When the (110) facet of ThPdSn [F4̄3m, cubic] (d_slab = 14.2 Å) is calculated with HSE06, the calculated band gap is 0.34 eV.
In experiments on bulk TaP (I41md), the band gap is 0 eV (metallic, no gap). We ran WC on the (110) facet of TaP [I4₁md, tetragonal] (d_slab = 4.7 Å) and found that its calculated band gap is 0.00 eV.
We ran PBE on Sc₂Ge₂Sb₂Te₃Se₅ [Pm, monoclinic] and found that its calculated band gap is 0.00 eV.
We ran PBEsol on a two-dimensional structure of ordered GeS₀.₅Se₀.₅ (remark: doubtful: the k-points may have missed a band edge, or a crossing of bands) and found that its calculated band gap is 1.06 eV.